First-principles data

With HSE12, we obtain for monoclinic K2Li2SnSe4 (space group C2/m, monoclinic) a V/N of 24.8 Å³/atom.
Experimentally, BaBiO3 (R-3) has a volume of 16.52 Å³/atom (diffraction). With DFT (PBEsol), we obtain for rhombohedral BaBiO3 (space group R-3, rhombohedral) a V/N of 16.4 Å³/atom.
Calculations on monoclinic Sr2SiF8 (space group C2/m, monoclinic) with SevenNet-l3i5 (machine-learned potential) yield a frequency of the lowest Γ-point optical mode (negative values denote imaginary frequencies) of 77.39 1/cm.
With r2SCAN+rVV10, we obtain for SrPb2O2I2 (space group C2/m) (+3% biaxial strain in the (001) plane, other dimensions held) a calculated band gap of 2.80 eV.